First-principles data

OsNaSiO5 in C2/c by r2SCAN => volume per atom 11.5 Å³/atom
CrMoO3 in R-3 by r2SCAN+rVV10 => largest local moment 2.28 μB, magnetisation μ0M 0.00 T, E(lowest non-FM order) − E(FM) -97 meV per magnetic atom
Rh4PtGa12 in Amm2 by r2SCAN => formation energy from the elements -0.48 eV per atom
Li7N2F in R-3m by r2SCAN => theoretical density 1.55 g/cm^3, decomposition energy (negative if stable) 68 meV atom⁻¹, atomization energy per atom 3.07 eV per atom
BaCu3InS4 in Ama2 by r2SCAN => formation energy from the elements -0.90 eV per atom
Cr5CoO9 in P-1 by r2SCANh => largest local moment 2.39 μB, magnetisation μ0M 0.00 T, E(lowest non-FM order) − E(FM) -51 meV per magnetic atom
Pb2FeO6P in Cmcm by r2SCAN+U => largest local moment 3.95 μB, magnetisation μ0M 0.00 T, E(lowest non-FM order) − E(FM) -2 meV per magnetic atom
NiSc3C4 in Immm by r2SCAN => magnetic moment per atom 0.00 μB/atom
GeOF2 in Cmc21 by r2SCAN+rVV10 => modulus of elasticity in shear 39 GPa, elastic modulus 97 GPa
Be3O2F2 in P-4m2 by r2SCAN+rVV10 => formation energy from the elements -3.19 eV per atom
MgSeO3 in R-3 by vdW-DF3-opt2 => theoretical density 3.86 g/cm^3, decomposition energy (negative if stable) 24 meV atom⁻¹
AuNaF4 in I4/mcm by DD-r2SCANH with spin-orbit coupling => calculated energy gap 7.05 eV
CsNO2 in P3121 by r2SCAN+rVV10 => theoretical density 3.83 g/cm^3, decomposition energy (negative if stable) 14 meV atom⁻¹, atomization energy per atom 3.86 eV per atom [experiment: CsNO2 (cubic, Pm-3m): density 3.5 g/cm³]
Pd2RhV in Cmcm by r2SCAN => largest local moment 0.70 μB, magnetisation μ0M 0.05 T, magnitude of the spin polarization at the Fermi level 59 %
Te2Br in P-1 by rev-vdW-DF2 => volume per atom 34.9 Å³/atom [experiment: Te2Br (Pnma): volume 31.98 Å³/atom (diffraction)]
BeCN2 in Pna21 by DD-r2SCANH => calculated energy gap 7.76 eV
Mn3Ba4O9 in P-6m2 by r2SCAN+U => largest local moment 4.20 μB, magnetisation μ0M 0.00 T, E(lowest non-FM order) − E(FM) -60 meV per magnetic atom
HgScC2O6 in R-3 by r2SCAN => formation energy from the elements -1.80 eV per atom
Al2Ni4Mn2H in P4mm by r2SCAN => magnetic moment per atom 1.00 μB/atom
InDy2Ge2 in P4/mbm by r2SCAN (remark: 4f levels left out) => calculated energy gap 0.00 eV
Ga2Ba3O5Cl2 in I4/mmm by HSE06 => calculated energy gap 2.82 eV
NaCrS2 in Fd-3m by r2SCAN => calculated energy gap 1.67 eV
Mn2NiS3 in P63/mcm by r2SCAN => formation energy from the elements -0.82 eV per atom
GeSbAsTe in Pm by vdW-DF3-opt2 => volume per atom 27.3 Å³/atom